Calculations on the zinc hafnium nitride ZnHfN₂ in P3m1 with PBEsol yield a cell volume per atom of 11.9 Å^3/atom.
Calculations on MnPd₃PtZn₃ intermetallic in Pmmm with r²SCAN+rVV10 yield a cell volume per atom of 14.0 Å^3/atom.
With PBEsol, we obtain for the hafnium nickel silicide Hf₂NiSi₂ in P4/mbm a cell volume per atom of 15.3 Å^3/atom.
Calculations on Ca₂CuO₂Cl₂ (calcium copper oxychloride) in I4/mmm with r2SCAN yield a cell volume per atom of 16.1 Å^3/atom. In the lab, it shows a volume of 15.99 Å³/atom (diffraction).
With r2SCAN, we obtain for ordered Mg₀.₄Cd₀.₆S₀.₈Se₀.₂ in R3m a cell volume per atom of 25.0 Å^3/atom.
With PBEsol, we obtain for ordered Ge₀.₅Sn₁.₅SiC in P1 a cell volume per atom of 19.2 Å^3/atom.
Calculations on Na₈Mo₂N₄SO₃ in P1 with PBEsol yield a cell volume per atom of 16.1 Å^3/atom.
Calculations on Al3BNP3 in Cm with PBEsol yield a cell volume per atom of 15.5 Å^3/atom.
With MACE-MPA-0+D3(BJ) (machine-learned potential), we obtain for Ca₂SCl₂ in P3̄m1 a cell volume per atom of 25.2 Å^3/atom.
With r2SCAN, we obtain for SrRu2O6 in P63/mcm a cell volume per atom of 13.7 Å^3/atom.
With PBEsol, we obtain for BeCd3Te2Se2 in Cmm2 a cell volume per atom of 27.8 Å^3/atom.
With HSE03, we obtain for hcp yttrium a cell volume per atom of 33.7 Å^3/atom. In experiments on it, the volume is 33.01 Å³/atom (diffraction).
Calculations on AgGeSeS₂ in C2/m with LDA yield a cell volume per atom of 21.6 Å^3/atom.
With SevenNet-0 (machine-learned potential), we obtain for Hf4Mn3Ir in Pmmm a cell volume per atom of 16.0 Å^3/atom.
Calculations on NbMoW₄CN₅ in Pm with HSE06 (remark: doubtful: this method may have relaxed the cell to another structure than the given one) yield a cell volume per atom of 10.2 Å^3/atom.
Calculations on NbWCo₁₀Pt₂Al₂ in Imm2 with r2SCAN yield a cell volume per atom of 12.3 Å^3/atom.
Calculations on IrNiRhAl₄ intermetallic in Amm2 with MACE-MPA-0 (machine-learned potential) yield a cell volume per atom of 14.6 Å^3/atom.
Calculations on Co₃SiGe₂ in P3̄m1 with PET-OMat-S (machine-learned potential) yield a cell volume per atom of 12.0 Å^3/atom.
With r2SCAN, we obtain for Hf4Zr2MnZn5 in Cm a cell volume per atom of 17.5 Å^3/atom.
Calculations on Sr₂Ca₂Pt₂Pd intermetallic in R3m with HSE06 yield a cell volume per atom of 26.7 Å^3/atom.
With PBEsol, we obtain for Y₄HfCN₄ in I4/m a cell volume per atom of 13.9 Å^3/atom.
With PBEsol, we obtain for ordered PbSe₀.₃₇₅Te₀.₆₂₅ in P2/m a cell volume per atom of 31.5 Å^3/atom.
With MACE-MPA-0 (machine-learned potential), we obtain for Ru₃NiAl₆ intermetallic in Amm2 a cell volume per atom of 13.5 Å^3/atom.
With r2SCAN, we obtain for Ag₂InBS₄ in I4̄ a cell volume per atom of 20.2 Å^3/atom.